First-principles data

DFT-LDA run on orthorhombic BaI2 (Pnma) finished: volume = 39 Å³/atom; vs measured: volume 42.18 Å³/atom (diffraction)
AM05 run on NiBiSe (P2₁3) finished: average DOS within approximately ±0.4 eV of the Fermi level = 0.504 states/eV per atom